Calculated properties

ZB GaAs, uniaxial [001] strain of -1% by WC → theoretical energy band gap 0.00 eV [measured: unstrained GaAs (F-43m): band gap = 1.42 eV (300 K, bulk)]
CaPd2Ge2 (I4/mmm, #139) by DFT (PBEsol) → theoretical density 7.193 g/cm³, ⟨dNN⟩ 2.642 Å, unit-cell edge length a 4.254 Å, c lattice constant 10.16 Å, ⟨dNN⟩ (Pd site, 4-fold coordination) 2.489 Å [measured: a = 4.322, c = 9.967 Å (ThCr2Si2-type tetragonal, 300 K, powder XRD)]